Computed values

## Ni2CoGa (F-43m, #216)
OFR2 results
V/N: 11 Å^3/atom

## ZnZr2Sn (I4/mmm, #139), in the unit cell of MgZr2Sn
DFT (PBEsol) results
phonon-limited basal-plane resistivity at 300 K: 17.16 μΩ cm
phonon-induced electrical resistivity in the c direction at 300 K: 59.09 μΩ cm
EPC constant λ: 0.406
electronic MFP λe (T = 300 K): 7.164 nm

## WGeSi (P4/mmm)
RPA@r2SCAN results
ΔHf: -0.1 eV per atom

## Pt4S2Se5Te (P3m1, #156), (0001) plane strained biaxially by +1.5%
r2SCAN+D3(BJ) results
lowest zone-center optical phonon frequency (negative if imaginary): 23.42 1/cm

## W2Nb2CN (P3m1)
HSE06 hybrid DFT results
lowest zone-center optical phonon frequency (negative if imaginary): 68.71 1/cm

## potassium niobate (KNbO3) (R-3, #148)
DFT (PBEsol) results
remark: without LO-TO splitting
maximum zone-center phonon frequency (no LO-TO splitting): 772 1/cm
measured: KNbO3 (orthorhombic perovskite, Amm2): highest zone-centre phonon = 600 cm⁻¹ (ceramic, 300 K, Raman)

## TaNb3CN (Cm), on the lattice of TaMo3CN
r2SCAN+SOC results
computed bandgap: 0.0 eV

## barium stannate (BaSnO3) (R-3, #148)
r2SCAN+D3(BJ)-ATM results
static relative permittivity: 12
measured: BaSnO3 (perovskite, Pm-3m): static permittivity = 20 (ceramic)